Computed values

compound	symmetry	functional	remark	volume [Å³/atom]	experimental value
Ag₄AuCuSn₆	R3̄, rhombohedral	PET-OMAD-S (machine-learned potential)	-	21.8	-
Pd	-	WC	-	14.6	volume = 14.71 Å³/atom (diffraction)
α-cristobalite SiO₂	-	MACE-MPA-0 (machine-learned potential)	-	15.5	volume = 14.36 Å³/atom (301 K, diffraction)
Se	C2, monoclinic	PBE+D3(BJ)	doubtful: it relaxed to a cell whose proportions differ from the given one's by over 8%	24.4	Se (P21/c): volume = 29.25 Å³/atom (150 K, diffraction)
Sn₄Sb₂BrCl	P2/m, monoclinic	LDA	-	28.9	-
CoNiGe₂	Pmc2₁, orthorhombic	PET-OMAD-S (machine-learned potential)	-	12.9	-
Cd4Mg4Se3Te5	Pm	r²SCAN	-	31.7	-
Ca₂HfGeO₆	Fm3̄m, cubic	MACE-MPA-0 (machine-learned potential)	-	12.2	-